{"compound": "As2CoLaRu", "space_group": "I-4m2, tetragonal", "system": "in the unit cell of SrRuCoAs2", "method": "DFT-PBEsol", "basal-plane ρe-ph at room temperature [micro-ohm cm]": 54.96, "300 K lattice-scattering resistivity along c [micro-ohm cm]": 28.23, "λ": 0.430, "300 K electron mean free path [nm]": 4.508}
{"compound": "hexagonal Si2Ta", "method": "DFT-PBEsol", "basal-plane ρe-ph at room temperature [micro-ohm cm]": 40.16, "300 K lattice-scattering resistivity along c [micro-ohm cm]": 22.41, "λ": 0.380, "300 K electron mean free path [nm]": 7.649, "experiment": "resistivity 40.1 μΩ cm (CrSi2 type, single crystal, in the basal plane, 298 K), resistivity 20.2 μΩ cm (CrSi2 type, single crystal, along c, 298 K)"}
{"compound": "CuLaSr2", "space_group": "P4mm, tetragonal", "system": "in the unit cell of Ca2LaCu", "method": "DFT-PBEsol", "remark": "doubtful", "basal-plane ρe-ph at room temperature [micro-ohm cm]": 113.2, "300 K lattice-scattering resistivity along c [micro-ohm cm]": 182.9, "λ": 0.991, "300 K electron mean free path [nm]": 1.314}
{"compound": "LuSi2", "space_group": "I41/amd", "method": "DFT-r2SCAN", "basal-plane ρe-ph at room temperature [micro-ohm cm]": 45.29, "300 K lattice-scattering resistivity along c [micro-ohm cm]": 19.11, "λ": 0.711, "300 K electron mean free path [nm]": 4.863}
{"compound": "C3HfY2", "space_group": "I4/mmm, tetragonal", "method": "DFT-r2SCAN", "basal-plane ρe-ph at room temperature [micro-ohm cm]": 16.24, "300 K lattice-scattering resistivity along c [micro-ohm cm]": 21.82, "λ": 0.615, "300 K electron mean free path [nm]": 5.338}
{"compound": "BRu", "space_group": "I4_1md, tetragonal", "method": "DFT-PBEsol", "basal-plane ρe-ph at room temperature [micro-ohm cm]": 23.80, "300 K lattice-scattering resistivity along c [micro-ohm cm]": 28.46, "λ": 0.520, "300 K electron mean free path [nm]": 4.474}
{"compound": "Hf2N6NbV3", "space_group": "P-6m2, hexagonal", "method": "DFT-r2SCAN", "basal-plane ρe-ph at room temperature [micro-ohm cm]": 33.16, "300 K lattice-scattering resistivity along c [micro-ohm cm]": 155.9, "λ": 0.345, "300 K electron mean free path [nm]": 4.944}
{"compound": "BIn2LaRu2", "space_group": "P4/mmm, tetragonal", "method": "DFT-r2SCAN", "basal-plane ρe-ph at room temperature [micro-ohm cm]": 40.66, "300 K lattice-scattering resistivity along c [micro-ohm cm]": 30.19, "λ": 0.200, "300 K electron mean free path [nm]": 8.988}
{"compound": "SSc2", "space_group": "P6_3/mmc, hexagonal", "method": "DFT-PBEsol", "basal-plane ρe-ph at room temperature [micro-ohm cm]": 87.07, "300 K lattice-scattering resistivity along c [micro-ohm cm]": 60.70, "λ": 0.542, "300 K electron mean free path [nm]": 1.819}
{"compound": "ordered NiGa0.5Al0.5", "space_group": "P6_3/mmc, hexagonal", "method": "DFT-r2SCAN", "basal-plane ρe-ph at room temperature [micro-ohm cm]": 5.878, "300 K lattice-scattering resistivity along c [micro-ohm cm]": 10.61, "λ": 0.224, "300 K electron mean free path [nm]": 13.61}
{"compound": "CuIn2Pt3", "space_group": "P-3m1, trigonal", "system": "in the unit cell of Pt3Ag2Cu", "method": "DFT-r2SCAN", "basal-plane ρe-ph at room temperature [micro-ohm cm]": 11.49, "300 K lattice-scattering resistivity along c [micro-ohm cm]": 10.59, "λ": 0.428, "300 K electron mean free path [nm]": 9.227}
{"compound": "Mg7Sn", "space_group": "P-6m2, hexagonal", "method": "DFT-r2SCAN", "basal-plane ρe-ph at room temperature [micro-ohm cm]": 15.79, "300 K lattice-scattering resistivity along c [micro-ohm cm]": 12.80, "λ": 0.443, "300 K electron mean free path [nm]": 9.428}
{"compound": "O2Ru", "space_group": "P4_2/mnm, tetragonal", "method": "DFT-r2SCAN", "basal-plane ρe-ph at room temperature [micro-ohm cm]": 30.32, "300 K lattice-scattering resistivity along c [micro-ohm cm]": 36.15, "λ": 0.633, "300 K electron mean free path [nm]": 5.472, "experiment": "resistivity 35.2 μΩ cm (rutile, 300 K), resistivity 36 μΩ cm (along c, 295 K, AC four-probe)"}
{"compound": "CaF2-type CoSi2", "system": "under biaxial strain of -1% in the (111) plane", "method": "DFT-PBEsol", "basal-plane ρe-ph at room temperature [micro-ohm cm]": 8.828, "300 K lattice-scattering resistivity along c [micro-ohm cm]": 8.962, "λ": 0.377, "300 K electron mean free path [nm]": 11.03, "experiment": "unstrained CoSi2 (Fm-3m): resistivity 15 μΩ cm (single crystal, 298 K, high residual resistivity from defects); unstrained CoSi2 (fluorite, Fm-3m): resistivity 15 μΩ cm (298 K, approximate)"}
{"compound": "TiTa2Nb5", "space_group": "I4/mmm", "system": "on the lattice of TiTa2W5", "method": "DFT-PBEsol", "basal-plane ρe-ph at room temperature [micro-ohm cm]": 19.07, "300 K lattice-scattering resistivity along c [micro-ohm cm]": 19.46, "λ": 1.085, "300 K electron mean free path [nm]": 2.711}
{"compound": "CuNi3Sn2", "space_group": "P6/mmm, hexagonal", "method": "DFT-r2SCAN", "basal-plane ρe-ph at room temperature [micro-ohm cm]": 14.94, "300 K lattice-scattering resistivity along c [micro-ohm cm]": 3.719, "λ": 0.131, "300 K electron mean free path [nm]": 22.13}